At the HSE12 level, HfTiInAl (P4mm) shows a density of states N(E) averaged over approximately E_F ± 0.4 eV of 0.475 states/eV per atom. At the LDA level, a neutral v(Ti) center in ZrTiCu2Si4 (P4mm) (32-atom simulation cell) shows a density of states N(E) averaged over approximately E_F ± 0.4 eV of 0.419 states/eV per atom. At the HSE06 level, Pd7Al (Fm-3m) shows a density of states N(E) averaged over approximately E_F ± 0.4 eV of 0.782 states/eV per atom. At the PBEsol level, the (11-20) surface of HgZn2S2Se (R3m) (5.9 Å film) shows a specific surface energy of 0.29 J m-2. According to rVV10, CdSn2S3 (Imm2) has a density of states N(E) averaged over approximately E_F ± 0.4 eV of 0.070 states/eV per atom. At the r2SCAN+rVV10 level, a neutral Li(i) center in NbWV2S8 (P3m1) (36-atom simulation cell) shows a density of states N(E) averaged over approximately E_F ± 0.4 eV of 0.294 states/eV per atom, a spin polarization near the Fermi level of -53.66 %, a net spin magnetization integrated over the cell of 7.086 μB and a highest spin moment of any atom of 0.819 μB. At the HSE12 level, a P(Mg) center in wolframite-type MgMoO4 (1 of 4 replaced) (remark: doubtful) shows a calculated widest gap in the density of states around E_F of 2.167 eV. In experiments on undoped MgMoO4 (C2/m), the band gap is 4.97 eV (single crystal, optical absorption edge). According to PBEsol, a neutral v(Si) center (site 1 of 3) in Ca2Rh3AlSi4 (P-4m2) (30-atom simulation cell) has a density of states N(E) averaged over approximately E_F ± 0.4 eV of 0.494 states/eV per atom. According to HSE06, the (10-10) facet of SrMgSe2 (R-3m) (film thickness 9.5 Å) (remark: doubtful: the cells may differ in a second way, such as a distortion that only some of them made, so their differences needn't come from the stated change) has a calculated direct gap E_g,dir of 1.711 eV. According to r2SCAN, Sc3SiN (P4/mbm) has a formation enthalpy of -1.27 eV atom⁻¹. According to r2SCAN+SOC, a neutral S(i) center in WTiSn2S8 (C2/m) (24-atom cell, μ_i = μ_i(pure element)) (remark: doubtful: it includes the strain energy of another functional's geometry) has a ΔE_f of 2.70 eV. According to LDA (VWN), a sheet of PuBr3 (Cmcm) (1 layer) (remark: doubtful) has a density of states N(E) averaged over approximately E_F ± 0.2 eV of 2.806 states/eV per atom and a spin polarization near the Fermi level of 100 %. At the HISS level, the (001) facet of Hf2TiO6 (P42/mnm) (film thickness 14.0 Å) shows a calculated bandgap energy of 4.66 eV. At the PBEsol level, a neutral Sb-on-Ca antisite in CaScSb (I4/mmm) (30-atom cell, from the pure elements) shows a ΔE_f of 1.13 eV. At the HSEsol level, the (100) facet of ordered Zr0.5Ti1.5Ge (I4mm) (film thickness 7.4 Å) shows a calculated bandgap energy of 0.00 eV. At the HSE06 level, La5RuTe4 (I4/m) (remark: doubtful: it includes the strain energy of another functional's geometry) shows a formation enthalpy of -1.52 eV atom⁻¹.